NiCrF5 (C2/c); MACE-MPA-0 (machine-learned potential); volume per atom: 12.9 Å³/atom
Ba4CuPdSi6 (Fmm2); SevenNet-0 (machine-learned potential); volume per atom: 25.9 Å³/atom
SiSn (P-3m1), +2% uniaxial strain along [11-20]; GFN1-xTB (tight binding); volume per atom: 27.6 Å³/atom
PtS2 (R-3m), at 8 GPa; HSE06+D3; volume per atom: 19.0 Å³/atom [measured: PtS2 (P-3m1) at ambient pressure: volume 18.26 Å³/atom (diffraction)]